Simulation summary

## triclinic AgGeSiP3 [P1]
LDA results
D(E) averaged from about 0.4 eV below to about 0.4 eV above EF: 0.155 states/eV per atom

## NiO [R-3m], Ge substituting for O, 1 in 32
r2SCAN results
total magnetization of the cell: 0.000 μB
highest spin moment of any atom: 1.602 μB

## monoclinic aluminum niobate (001) [P2/c], 9.7 Å film
LDA results
computed smallest valence-to-conduction band gap at the same k-point: 2.728 eV

## monoclinic In2Ga2P3As [Cm], lead on the indium site (next to 4 P), 1 in 8
r2SCAN+rVV10 results
remark: doubtful: the moment doesn't fit the electron count, so bands are partly filled on this k-mesh
total magnetization of the cell: 0.653 μB
highest spin moment of any atom: 0.119 μB

## trigonal IrCu3Al6 (11-20) [P3m1], 8.3 Å film
LDA results
D(E) averaged from about 0.2 eV below to about 0.2 eV above EF: 0.264 states/eV per atom

## orthorhombic Ti3W4 [Fmm2]
AM05 results
remark: doubtful: it includes the strain energy of another functional's geometry
E_form: 0.00 eV/atom

## monoclinic Ga4Se3S [Cm]
rev-vdW-DF2 results
density ρ: 4.694 g/cc
mean NN distance: 2.431 angstrom
a-axis length: 32.62 angstrom
b-axis lattice constant: 3.744 angstrom
lattice constant c: 6.478 angstrom
conventional unit-cell parameter β: 101.4 deg

## trigonal CsYMnBr6 [P312]
PBEsol results
E_form: -1.64 eV/atom

## K2B2S7 [P-1], Sr substituting for K, 1 in 8
BLYP+D3(BJ) results
remark: doubtful
computed max. energy gap near EF: 1.093 eV

## tetragonal MgCoGe [P4/nmm]
r2SCAN results
a-axis length: 3.855 angstrom
lattice constant c: 6.119 angstrom
measured: a = 3.896, c = 6.193 Å (X-ray diffraction)

## cubic ScHfCo4 [F-43m]
PBEsol results
D(E) averaged from about 0.4 eV below to about 0.4 eV above EF: 1.268 states/eV per atom

## RuRh2Pt [I-4m2], (100) surface, 5.7 Å film
r2SCAN results
computed band gap: 0.00 eV

## trigonal HfMoAs [P31m], neutral interstitial oxygen, 27-atom cell
BEEF-vdW results
D(E) averaged from about 0.4 eV below to about 0.4 eV above EF: 0.417 states/eV per atom

## rhombohedral RbYIn2Cl6 [R3], neutral vacancy on the indium sublattice (site 1 of 2), 30-atom cell
PBEsol results
total magnetization of the cell: 1 μB
highest spin moment of any atom: 0.188 μB

## orthorhombic BaGa2Si2 [Cmcm], neutral vacancy on the silicon sublattice, 30-atom cell
r2SCAN results
D(E) averaged from about 0.4 eV below to about 0.4 eV above EF: 0.250 states/eV per atom

## tetragonal Zr4TiC5 (110) [I4/mmm], 6.9 Å film
r2SCAN results
work function φ: 3.80 eV

## orthorhombic CdNiF4 (010) [Cmmm], 10.4 Å film
HSE06 results
total magnetic moment per atom: 0.33 μ_B/atom

## monoclinic In3Al2N3P2 (010) [Cm], 3.6 Å film
HSEsol results
EA: 3.39 eV

## tetragonal Ca5Au4In [P4/mmm]
r2SCAN results
a-axis length: 3.613 angstrom
lattice constant c: 18.70 angstrom

## tetragonal Rb2CuAuCl6 [I4/mmm]
HSE06 results
average volume per atom: 28.6 Å3/atom

## trigonal La3PdSn3Ge2 [P31m]
GAM results
D(E) averaged from about 0.4 eV below to about 0.4 eV above EF: 0.715 states/eV per atom

## Sr2CdAg4Ga3 [P-4m2]
PET-OMat-S (machine-learned potential) results
average volume per atom: 23.3 Å3/atom

## baddeleyite-type titanium dioxide, yttrium on the titanium site, 12.5% Y
HSE06 results
computed max. energy gap near EF: 3.811 eV
computed gap between the highest occupied and lowest unoccupied levels: 0.000 eV
measured: undoped TiO2 (phase not stated): band gap 3.2 eV (pure)

## tetragonal CoPt6Sn [P4/mmm], neutral interstitial carbon, 32-atom cell
r2SCAN results
D(E) averaged from about 0.4 eV below to about 0.4 eV above EF: 0.657 states/eV per atom
spin polarization ratio near the Fermi energy: 7.58 %
highest spin moment of any atom: 2.444 μB

## tetragonal TaIr8 [I4/mmm]
SevenNet-l3i5 (machine-learned potential) results
single-crystal elastic constant C44: 156.6 GPa
isotropic Poisson ratio (VRH): 0.346
polycrystalline P-wave velocity: 4.753 km s⁻¹
shear sound speed (polycrystalline): 2.308 km s⁻¹
Debye temperature from elastic constants: 314.6 K

## BaBePH [P3m1], (11-20) surface, 6.0 Å film
HISS results
computed band gap: 2.04 eV

## VSiTe [P4/nmm], sheet, 3 layers
LDA results
D(E) averaged from about 0.2 eV below to about 0.2 eV above EF: 0.665 states/eV per atom

## triclinic Li2TlMnBr6 (100) [P-1], 10.4 Å film
LDA results
remark: doubtful: the cells may differ in a second way, such as a distortion that only some of them made, so their differences needn't come from the stated change
EA: 5.96 eV

## KZnP, thin (11-20)-oriented layer, about 10 Å thick (on the ordered crystal's own axes), with Na for the outermost K
HISS results
computed band gap: 2.16 eV

## cubic Ti4Cu3O12 [Im-3]
OFR2 results
D(E) averaged from about 0.4 eV below to about 0.4 eV above EF: 0.298 states/eV per atom

## monoclinic PbMn2Br6 [C2/m]
optB86b-vdW+U results
total magnetic moment per atom: 1.11 μ_B/atom

## orthorhombic Sr2La2O5 [Cmce]
PBEsol results
Debye temperature from elastic constants: 366.2 K